With HSE06, we obtain for Li4OBrI (space group I4mm) a mass density of 3.473 g/cm3, a ⟨dNN⟩ of 2.171 Å, a unit-cell parameter a of 3.974 Å, a c-axis lattice parameter of 15.17 Å and an avg. 1NN shell distance (Li site) of 1.943 Å.
With r2SCAN, we obtain for Ag2CdHfSe2Te2 (space group Fmm2) (remark: without LO-TO splitting) a highest phonon wavenumber at q = 0 (without LO–TO splitting) of 224 cm⁻¹.
With MACE-MPA-0 (machine-learned potential), we obtain for LaAlSi (space group P-6m2) (same cell size and shape as LaAlGe) a min. optical phonon freq. at Γ (imag. as negative) of 107.0 cm⁻¹.
Calculations on baria (BaO) (space group P63mc) (same cell size and shape as PbO) with LDA yield a min. optical phonon freq. at Γ (imag. as negative) of 33.01 cm⁻¹.
With HSE06, we obtain for Ca3Hf2ZrN6 (space group C2/m) an average distance between Hf and its 6 nearest neighbours of 2.236 Å and an average distance between Zr and its 6 nearest neighbours of 2.246 Å.
Calculations on MgBi2Te4 (space group R-3m) with rVV10 yield a min. optical phonon freq. at Γ (imag. as negative) of 28.63 cm⁻¹.
In experiments on CsICl2 (R-3m), the volume is 35.27 Å³/atom (diffraction). With WC, we obtain for cesium dichloroiodate (CsICl2) (space group P63/mmc) a volume per atom of 50.8 A^3/atom.
With r2SCAN, we obtain for Co8N (space group Fm-3m) (same cell size and shape as Mn8N) (remark: without LO-TO splitting) a highest phonon wavenumber at q = 0 (without LO–TO splitting) of 319 cm⁻¹.
Calculations on LaPd4Zn (space group Cmmm) (-3% biaxial strain in the (100) plane) with AM05 yield an electronic DOS in a window of about ±0.2 eV centered on the Fermi energy of 0.366 states/eV per atom.
With PBEsol, we obtain for CaYSeS (space group R3m) (+1.2% shear strain between [0001] and [1-100]) an electronic DOS in a window of about ±0.2 eV centered on the Fermi energy of 0.342 states/eV per atom, an average band velocity magnitude at EF of 6.356 10⁵ m/s, an energy relative to the unstrained structure of 0.647 meV atom⁻¹ and a shear stress of 0.773 GPa.
With optB88-vdW, we obtain for Tl4GeSb2Te (space group I-42m) an electronic DOS in a window of about ±0.2 eV centered on the Fermi energy of 0.138 states/eV per atom.
With PBEsol, we obtain for BaCaLi2P2 (space group P-3m1) a min. optical phonon freq. at Γ (imag. as negative) of 81.31 cm⁻¹.
Calculations on MgHg2Zn2Te5 (space group R3m) with r2SCAN yield a min. optical phonon freq. at Γ (imag. as negative) of 17.94 cm⁻¹ and a phonon thermal conductivity perpendicular to the c-axis at room temperature of 2.063 W/mK.
Calculations on MgLi2TiSe4 (space group I-4) with PBEsol yield a bulk modulus B0 of 33 GPa.
Calculations on HfPt7 (space group Fm-3m) with MACE-MPA-0 (machine-learned potential) yield a formation energy of -0.54 eV per atom.
With r2SCAN, we obtain for Ge8SnSi (space group Cm) a formation energy referenced to the C2/m phases of Ge4Si and Ge4Sn of 8.622 meV atom⁻¹.
In the lab, HfB2 (P6/mmm) shows a resistivity of 9 μΩ cm (hexagonal). With r2SCAN, we obtain for AlB2-type hafnium diboride (space group P6/mmm) an electrical resistivity at 300 K of 5.0 micro-ohm cm.
Experimentally, ZrN (Fm-3m) has a = 4.577 Å (fcc) and a density of 7.32 g/cm³ (theoretical density). With PBEsol, we obtain for cubic zirconium(III) nitride a unit-cell parameter a of 4.554 Å, a mass density of 7.400 g/cm3, a ⟨dNN⟩ of 2.277 Å and an average distance between N and its 6 nearest neighbours of 2.277 Å.
With PBEsol+SOC, we obtain for ZrIrAgAl (space group F-43m) an electronic DOS in a window of about ±0.2 eV centered on the Fermi energy of 0.697 states/eV per atom.
Calculations on MgPt6Si (space group P4/mmm) with HSE03+SOC yield a volume per atom of 14.7 A^3/atom.
Calculations on ZrCdZn2 (space group F-43m) with PET-OMAD-S (machine-learned potential) yield a volume per atom of 17.4 A^3/atom.
Calculations on L10 IrMn (space group P4/mmm) (+0.75% uniaxial strain along [001]) with vdW-DF-C09 yield a net magnetic moment μ of 0.00 μB per atom.
Calculations on LuNi2Si2 (space group I4/mmm) with OFR2 (remark: doubtful: it includes the strain energy of another functional's geometry) yield a formation energy of -0.83 eV per atom.
With DD-r²SCANH, we obtain for thortveitite-type scandium pyrosilicate (biaxially strained by -2.4% in the (001) plane) a computed Eg (direct) of 8.318 eV.